AsPSnZn (#9), carriers: holes, per-atom: 0.1 / r2SCAN / superconducting Tc at 0.1 holes/atom (r2SCAN) 0.0 K / anisotropic Tc at a doping of 0.1 holes per atom (r2SCAN) 0.0 K / r2SCAN λep at a hole doping of 0.1 h⁺/atom 0.28 / Allen–Dynes log-average phonon frequency (0.1 holes/atom, r2SCAN) 14.6 meV
pyrite-type GeN2 (Pa-3) / r2SCAN / K0 274 GPa; vs observed: bulk modulus 284 GPa
(102)-oriented BaNi2Si2 surface (#139), no spin / r2SCAN / work function Φ 3.8 eV
ordered ZnTe0.8S0.2 (#156) / a fit to the RPA's screening (on r²SCAN's bands) / screening wave vector 1.18 Å⁻¹
ferrous titanate (#2) / r²SCAN+U with the gap of HSE06, with independent particles / k_film(248 nm) 0.78 / film refractive index at 248 nm 2.49
Al2GeMgN4 (#31), gap: G0W0, wavelength: 365, pitch: 164, height: 292 / Meep, on r²SCAN with the gap of G₀W₀@r²SCAN / metalens zone efficiency at 365 nm 60.7 %
orthorhombic copper zinc silicon sulfide / HSE06 with independent particles / independent-particle optical dielectric constant from the HSE06 band structure 5.78 / linear absorption coefficient at a wavelength of 248 nm from HSE06 hybrid-functional bands 54.32 per μm
Rb2C2O4 (Pbam) / r2SCAN / K0 32 GPa